PET-OMat-S (machine-learned potential) predicts that Ir₇Rh in Fm3̄m (remark: without LO-TO splitting) has an ω_max(Γ) of 208 cm^-1.
r2SCAN gives Mg₂HfZr₇Zn₂ in I4mm a mean atomic volume of 21.7 Å³/atom.
When unstrained TiSi2 (Fddd) is measured, the volume is 14.14 Å³/atom (diffraction). HSE06 gives C54 TiSi2 in Fddd (+1.2% uniaxial strain along [100]) a mean atomic volume of 14.0 Å³/atom.
PBEsol predicts that Sr₂LaRuO₆ in R3̄ (remark: not the ground state) has an arithmetic mean of the Voigt and Reuss shear moduli of 41.32 GPa, a VRH Young's modulus of 111.8 GPa, a second-order elastic constant C11 of 217.0 GPa, a second-order elastic constant C12 of 110.0 GPa, a second-order elastic constant C13 of 79.80 GPa and a second-order elastic constant C33 of 179.5 GPa.